First-principles data

TASK predicts that cesium dichlorobromide (space group R-3m) has a hole effective mass (harmonic mean over directions) of 2.286 mₑ.

PET-OMAD-S (machine-learned potential) gives Pt4Pd (space group R-3m) a C44 of 31.85 GPa, a VRH Poisson's ratio of 0.416, a polycrystalline longitudinal sound velocity of 3.986 km/s, a polycrystalline transverse sound velocity of 1.508 km/s and an elastic Debye temperature θD of 207.1 K.

B3LYP gives gamma-H4NBr (space group P4/nmm) (uniaxially strained by +1.5% along [100]) a computed band gap of 5.87 eV.

HSE06 predicts that sphalerite zinc telluride (uniaxially strained by +1.5% along [111]) has a computed band gap of 2.16 eV. Experiment gives unstrained ZnTe (zincblende, F-43m) a band gap of 2.3 eV.

HSE06 gives Ti2Pt2GeSi (space group P-4m2) a computed minimum direct band gap of 1.673 eV.

WC gives Ga4SiGe3O14 (space group R-3m) an electron effective mass of 0.23 mₑ.

HSE03+SOC gives HfV3CN2 (space group Imm2) a computed band gap of 0.00 eV.

r2SCAN gives Co2HfSi2 (space group I4/mmm) (+2% biaxial strain in the (110) plane, other dimensions held) a nearest-neighbor distance averaged over all atoms of 2.371 angstrom, a minimum first-shell coordination distance d_min of Hf of 2.873 angstrom and a first-shell Hf bond distance (max.) of 3.070 angstrom.

PET-OMAD-S (machine-learned potential) predicts that Sr2Ca2Ru4Si3Ge (space group I4mm) has a polycrystalline transverse sound velocity of 2.653 km/s and an elastic Debye temperature θD of 317.4 K.

PBEsol gives YHSSe (space group P21/m) a one-third of the trace of the high-frequency dielectric tensor of 6.757 and a mean long-wavelength refractive index of 2.599.

PBEsol predicts that ScYO3 (space group R-3) has a computed band gap of 4.41 eV. When ScYO3 (phase not stated) is measured, the band gap is 5.8 eV (film, co-sputtered on Ge).

PBEsol predicts that In3Ga2Bi5 (space group R3m) (on the lattice of In3Ga2Sb5) has an electronic density of states near the Fermi level (within about 0.2 eV) of 0.091 states/eV per atom.

PBEsol gives Ca2PdZnP2 (space group P-6m2) a bulk modulus B0 of 68 GPa.

PBEsol predicts that MgZn3Se3Te (space group Pmm2) (remark: doubtful) has a one-third of the trace of the high-frequency dielectric tensor of 7.100 and a mean long-wavelength refractive index of 2.665.

HSE06 predicts that Mn2CoSn (space group F-43m) (+2% biaxial strain parallel to (111)) (remark: doubtful: the run may have ended in a false, metastable or unconverged electronic or spin state) has a spin polarisation in the vicinity of the Fermi level of -63.78 % and a largest local magnetic moment (spin contribution) of 4.096 μ_B.

PBEsol gives LaCoPoO6 (space group P312) (+1.5% biaxial strain in the (0001) plane) (remark: doubtful) an εs of 19.9.

r2SCAN+rVV10 predicts that PtRh4Ti5 (space group P4/mmm) has an electronic density of states near the Fermi level (within about 0.2 eV) of 1.111 states/eV per atom.

HSE06 gives Y3Sc2AlN6 (space group P3m1) a computed band gap of 1.03 eV.

PBEsol predicts that GaN (space group R3m) (+1.6% biaxial strain in the (0001) plane) has a volume of 11.7 Å³/atom. Experiment gives unstrained GaN (P63mc) a volume of 11.52 Å³/atom (diffraction).

LDA gives MgZn3S3Te (space group P3m1) a computed minimum direct band gap of 0.343 eV.

r2SCAN predicts that gallium (space group R-3m) (P = 3 GPa) has a volume of 20.6 Å³/atom. As measured, Ga (Cmcm) at ambient pressure has a volume of 18.63 Å³/atom (220 K, diffraction).

r2SCAN gives Na2SrPbCl6 (space group R3) a frequency of the lowest Γ-point optical mode (negative values denote imaginary frequencies) of 62.52 cm-1, a one-third of the trace of the high-frequency dielectric tensor of 2.853, a mean long-wavelength refractive index of 1.689 and an optical anisotropy Δn (ne − no) of -0.013.

r2SCAN gives Zr2HfNbSe8 (space group C2/m) (+1% biaxial strain parallel to (100)) an electronic density of states near the Fermi level (within about 0.4 eV) of 0.345 states/eV per atom.

HSE03 predicts that NaAcSeTe (space group R3m) has a computed band gap of 2.48 eV.